{"compound": "Cs2SrS2O8", "space_group": "R-3m, no. 166", "method": "DFT-PBEsol", "volume [Å³/atom]": 16.4}
{"compound": "OsCl4", "space_group": "Cmmm, no. 65", "system": "ε_biax = +2% in the (001) plane", "method": "BEEF-vdW", "volume [Å³/atom]": 27.6}
{"compound": "Li3AgAl4O8", "space_group": "R-3m, no. 166", "method": "DFT-HSE06", "volume [Å³/atom]": 10.1}
{"compound": "InGa4P2N2Sb", "space_group": "Cm, no. 8", "system": "at 2.5 GPa", "method": "BLYP", "volume [Å³/atom]": 20.0}
{"compound": "COS", "space_group": "R3m, no. 160", "method": "r2SCAN+rVV10", "volume [Å³/atom]": 19.8}
{"compound": "Mn3Co4", "space_group": "I4/mmm, no. 139", "method": "DFT-PBEsol", "volume [Å³/atom]": 11.0}
{"compound": "AgS2TaO7", "space_group": "Cmcm, no. 63", "system": "ε_biax = +1.6% in the (100) plane", "method": "r2SCAN+D3(BJ)", "volume [Å³/atom]": 13.7}
{"compound": "CoAu5", "space_group": "P4/mmm, no. 123", "system": "ε_biax = +0.75% in the (001) plane", "method": "MACE-MPA-0 (machine-learned potential)", "volume [Å³/atom]": 17.0}
{"compound": "Li2PdAl", "space_group": "F-43m", "method": "OFR2", "volume [Å³/atom]": 13.9, "observed": "volume 13.72 Å³/atom (diffraction)"}
{"compound": "Li2BeSnSe4", "space_group": "I-4, no. 82", "method": "DFT-HSE06", "volume [Å³/atom]": 22.9}
{"compound": "Ag2S3", "space_group": "R-3m", "method": "r2SCAN+D3(BJ)", "volume [Å³/atom]": 17.5}
{"compound": "Zn4SiGe3O12", "space_group": "Cm", "system": "+1% biaxial strain in the (010) plane", "method": "PET-OMAD-S (machine-learned potential)", "volume [Å³/atom]": 13.4}
{"compound": "ordered Hf0.5Zr0.5O2", "space_group": "Cmmm, no. 65", "method": "PET-OMat-S (machine-learned potential)", "volume [Å³/atom]": 12.9}
{"compound": "RhPdNi2Ge2", "space_group": "P4mm, no. 99", "method": "DFT-PBEsol", "volume [Å³/atom]": 13.1}
{"compound": "ReNi7", "space_group": "P-6m2, no. 187", "method": "DFT-PBEsol", "volume [Å³/atom]": 10.9}
{"compound": "BaCoNi3O8", "space_group": "R-3m", "method": "CHGNet 0.3.0 (machine-learned potential)", "volume [Å³/atom]": 13.5}
{"compound": "TaMoRh2", "space_group": "P4/mmm, no. 123", "method": "DFT-r2SCAN", "volume [Å³/atom]": 15.1}
{"compound": "TiSiO4", "space_group": "Pmmm", "method": "DFT-PBEsol", "volume [Å³/atom]": 9.2}
{"compound": "LaAu2Zn2", "space_group": "I4/mmm, no. 139", "method": "DFT-HSE06", "volume [Å³/atom]": 21.3}
{"compound": "pyrochlore Lu2Pt2O7", "system": "ε_biax = -3.6% in the (111) plane", "method": "PET-OMAD-S (machine-learned potential)", "volume [Å³/atom]": 11.1}
{"compound": "Sb2AgTe4", "space_group": "P3m1, no. 156", "method": "rev-vdW-DF2", "volume [Å³/atom]": 31.4}
{"compound": "Co3PdNi2", "space_group": "Amm2, no. 38", "method": "DFT-r2SCAN", "volume [Å³/atom]": 11.5}
{"compound": "Na2AuGaF6", "space_group": "C2/m, no. 12", "system": "ε_biax = -1% in the (100) plane", "method": "DFT-PBEsol", "volume [Å³/atom]": 14.4}
{"compound": "NbNiSi3", "space_group": "Cmmm, no. 65", "system": "+1.6% uniaxial deformation along [001]", "method": "SevenNet-l3i5 (machine-learned potential)", "volume [Å³/atom]": 14.3}